First-principles data

TASK predicts that monoclinic GdP5 (P21/m, no. 11) has a highest spin magnetic moment among all atomic sites of 6.794 Bohr magnetons. HSE06 gives a (11-20)-oriented rhombohedral WV6O12 surface (R-3, no. 148) (8.9 Å thin film) a highest spin magnetic moment among all atomic sites of 1.660 Bohr magnetons. AM05 gives rhombohedral CrBiF6 (R-3, no. 148) a highest spin magnetic moment among all atomic sites of 2.360 Bohr magnetons. rev-vdW-DF2+U gives a two-dimensional (2D) nanosheet of orthorhombic UO2Br (Cmcm, no. 63) (1L) a highest spin magnetic moment among all atomic sites of 1.078 Bohr magnetons. LDA predicts that Te substituting for Br in Ba2F2BrI (P4mm) (1 in 4) (remark: doubtful: differences from other cells or methods may come from unequal k-meshes, smearings or other settings) has a highest spin magnetic moment among all atomic sites of 0.322 Bohr magnetons. r2SCAN predicts that O substituting for P (site 2 of 3) in rhombohedral ordered AlP0.6As0.2Sb0.2 (R3m, no. 160) (1 of 12 replaced) has a highest spin magnetic moment among all atomic sites of 0.173 Bohr magnetons. r²SCAN+rVV10 gives tetragonal SnMnNa2Se4 (P-4, no. 81) a highest spin magnetic moment among all atomic sites of 4.402 Bohr magnetons. PBEsol predicts that Cu2SnSiF12 (P-1) (remark: doubtful) has a highest spin magnetic moment among all atomic sites of 0.749 Bohr magnetons and a mixing enthalpy with respect to P-1 CuSiF6 and P-1 CuSnF6 of 12.04 meV atom⁻¹. r2SCAN gives trigonal VCaRbCl6 (P312, no. 149) a highest spin magnetic moment among all atomic sites of 1.916 Bohr magnetons. HSE12s gives the (110) surface of RhCoZnAl (F-43m) (6.2 Å film) a highest spin magnetic moment among all atomic sites of 1.946 Bohr magnetons. PBEsol predicts that K3MnH5 (I4/mcm) (remark: not the ground state) has a highest spin magnetic moment among all atomic sites of 3.432 Bohr magnetons. r²SCAN+D3(BJ) predicts that trigonal VHfBr6 (P-31m, no. 162) has a highest spin magnetic moment among all atomic sites of 2.552 Bohr magnetons. LDA gives Mg2VI6 (P-1) a highest spin magnetic moment among all atomic sites of 2.789 Bohr magnetons. GAM gives a (100)-oriented monoclinic BiCuTlCl6 surface (C2, no. 5) (10.4 Å thin film) a highest spin magnetic moment among all atomic sites of 0.455 Bohr magnetons. TM gives hexagonal MnKCO3F (P-6c2, no. 188) (remark: not the ground state) a highest spin magnetic moment among all atomic sites of 4.510 Bohr magnetons. HISS gives a (001) thin film of protactinium tetrachloride (around 8 Å in thickness) a highest spin magnetic moment among all atomic sites of 0.914 Bohr magnetons. LDA predicts that the (11-20) surface of RbGdO2 (R-3m) (5.3 Å film) has a highest spin magnetic moment among all atomic sites of 6.822 Bohr magnetons. r²SCAN+D3(BJ)-ATM gives monoclinic V3Ba2O9 (P21, no. 4) a highest spin magnetic moment among all atomic sites of 0.768 Bohr magnetons. HSE06 predicts that the (010) surface of CdNiF4 (Cmmm) (10.4 Å film) has a highest spin magnetic moment among all atomic sites of 1.801 Bohr magnetons. r²SCAN+rVV10 gives a (110)-oriented orthorhombic cobalt chromate surface (Cmcm, no. 63) (4.5 Å thin film) a highest spin magnetic moment among all atomic sites of 2.627 Bohr magnetons. OFR2 gives Ca3Mn2O7 (Cmc21) (remark: not the ground state) a highest spin magnetic moment among all atomic sites of 2.637 Bohr magnetons. HSE06 gives triclinic FeMo3S4 (P-1, no. 2) a highest spin magnetic moment among all atomic sites of 3.530 Bohr magnetons. LDA+U predicts that cubic nickel orthosilicate (Fd-3m, no. 227) has a highest spin magnetic moment among all atomic sites of 1.718 Bohr magnetons. In the lab, Ni2SiO4 (Pnma) shows an ordered moment of 2.08 μB (for Ni, the larger of two sites' moments, at 2 K, by neutron diffraction, on a powder). r²SCAN+rVV10 predicts that CsCl-type CoSc has a highest spin magnetic moment among all atomic sites of 1.011 Bohr magnetons.